[DFT-LDA] Zr3MoCN3 (space group Amm2): theoretical Eg = 0.00 eV
[DFT (PBEsol)] VCo3Al2 (space group #123), ε_[001] = +1.2%, uniaxial: density of states within about 0.2 eV of the Fermi energy = 0.739 states/eV per atom, near-EF spin polarization = 55.01 %, largest local magnetic moment (spin contribution) = 0.694 μB, energy difference ΔE with respect to the unstrained lattice = 0.902 meV atom⁻¹, uniaxial tensile stress (negative in compression) = 1.931 GPa
[r2SCAN-L] Pd5Pb (space group #12): volume per atom = 16.5 Å^3/atom
[DFT (r2SCAN)] MoGeSi (space group Cmmm) (remark: doubtful): e-ph coupling constant = 0.090, electronic mean free path at room temperature = 33.79 nm
[vdW-DF] NiSe6Br2 (space group #2): E_form = -0.20 eV atom⁻¹
[optPBE-vdW] Al2PSb (space group #115), -1% (110) biaxial strain: energy difference ΔE with respect to the unstrained lattice = 1.628 meV atom⁻¹, avg. in-plane stress (+ = tension) = -1.018 GPa
[MACE-MPA-0 (machine-learned potential)] Mo6AlGe (space group #200): E_form = -0.20 eV atom⁻¹
[DFT (PBEsol)] SrMg2Pd (space group #160): bulk resistivity × MFP, directional mean = 13.30 10⁻¹⁶ Ω m², basal-plane ρλ = 11.77 10⁻¹⁶ Ω m², c-axis resistivity scaling figure of merit (ρ0λ) = 17.98 10⁻¹⁶ Ω m², Hill-averaged Poisson ratio = 0.325, longitudinal wave speed cL in a polycrystal = 3.754 km s⁻¹, isotropic aggregate VS = 1.914 km s⁻¹
[PET-OMAD-S (machine-learned potential)] YPt2Al3 (space group #191): lowest zone-centre optic mode frequency (negative when imaginary) = 79.47 1/cm
[vdW-DF2] SnGe5Si2 (space group #35), +4.5% (001) biaxial strain: theoretical Eg = 0.00 eV
[DFT (PBEsol)] gamma′-TiCo3, -3.6% (111) biaxial strain: density of states within about 0.2 eV of the Fermi energy = 1.298 states/eV per atom, avg. Fermi velocity vF = 2.481 10⁵ m/s, near-EF spin polarization = -10.86 %, largest local magnetic moment (spin contribution) = 0.102 μB
[DFT (PBEsol)] GaAlAsSb (space group #156): second-order elastic constant C33 = 129.2 GPa, second-order elastic constant C44 = 27.14 GPa, Hill-averaged Poisson ratio = 0.264, Vickers hardness (empirical model) = 5.181 GPa, longitudinal wave speed cL in a polycrystal = 4.742 km s⁻¹, isotropic aggregate VS = 2.687 km s⁻¹
[DFT (r2SCAN)] V6Sn2O (space group #225): crystallographic density Dx = 7.439 g cm⁻³, mean nearest-neighbour (NN) spacing = 2.228 Å, cell parameter a = 7.933 Å, average distance from the V site to its first coordination shell = 2.063 Å
[HSE06+D3] InGaSeTe (space group #156), -1% (0001) biaxial strain (remark: without LO-TO splitting): maximum zone-center phonon frequency (no LO-TO splitting) = 261 1/cm
[DFT (PBEsol)] CdHg5Te6 (space group #156), ε_[0001] = +1.6%, uniaxial: volume per atom = 34.7 Å^3/atom
[DFT (r2SCAN)] Ta2Nb3VAsP5 (space group #8): density of states within about 0.4 eV of the Fermi energy = 0.265 states/eV per atom, mixing energy relative to Ta2Nb4AsP5 and Ta2V4AsP5 in the Cm structure = 15.49 meV atom⁻¹
[DFT (r2SCAN)] Pb3SnSe3Te (space group #160), -2% (0001) biaxial strain: theoretical Eg = 0.44 eV
[DFT (r2SCAN)] SrMgYWO6 (space group Cm), on the lattice of CaMgYWO6: mean nearest-neighbour (NN) spacing = 2.029 Å, mean distance d_avg of the 5 nearest atoms from the Sr site = 2.490 Å
[DFT (PBEsol)] In2Ge (space group C2/m): density of states within about 0.2 eV of the Fermi energy = 0.414 states/eV per atom
[HSE03] Ba2AgAs (space group #225): theoretical minimum direct energy gap = 0.756 eV
[HISS] W3Si4 (space group I4/mmm): volume per atom = 13.5 Å^3/atom
[MACE-MPA-0 (machine-learned potential)] PbAgO2 (space group #123) (remark: without LO-TO splitting): maximum zone-center phonon frequency (no LO-TO splitting) = 480 1/cm
[DFT (PBEsol)] Rb2KTlI4 (space group #10), under uniaxial strain of +2.4% in the [100] direction, other dimensions fixed: lowest zone-centre optic mode frequency (negative when imaginary) = 23.31 1/cm, orientationally averaged electronic relative permittivity εr,∞ = 3.409, orientationally averaged refractive index in the long-wavelength limit = 1.847
[DFT (PBEsol)] iron telluride (space group #194): volume per atom = 17.3 Å^3/atom; vs measured: volume 17.67 Å³/atom (diffraction)
[rVV10] As4S3O (space group P1), +3% biaxial strain in the (001) plane, other dimensions held: lowest zone-centre optic mode frequency (negative when imaginary) = 47.13 1/cm
[MACE-MPA-0 (machine-learned potential)] NbFeNiSi2 (space group I-4m2), on the lattice of ZrFeNiSi2 (remark: without LO-TO splitting): maximum zone-center phonon frequency (no LO-TO splitting) = 429 1/cm
[DFT (PBEsol)] CaZnBr2 (space group #166) (remark: doubtful: two programs disagree under PBEsol): volume per atom = 34.3 Å^3/atom
[DFT (PBEsol)] Mg3ZnO2S2 (space group #5): volume per atom = 16.0 Å^3/atom
[DFT (PBEsol)] YAl2CNO (space group #166), at the lattice parameters of ScAl2CNO (remark: without LO-TO splitting): maximum zone-center phonon frequency (no LO-TO splitting) = 821 1/cm
[hybrid DFT (HSE06)] YAgGe (space group #186): density of states within about 0.2 eV of the Fermi energy = 0.092 states/eV per atom
[DFT (r2SCAN)] RhZr (space group Pm-3m): density of states within about 0.2 eV of the Fermi energy = 0.899 states/eV per atom, avg. Fermi velocity vF = 5.793 10⁵ m/s
[DFT (r2SCAN)] Ba3LaO4 (space group #12), -3% (001) biaxial strain: lowest zone-centre optic mode frequency (negative when imaginary) = 80.70 1/cm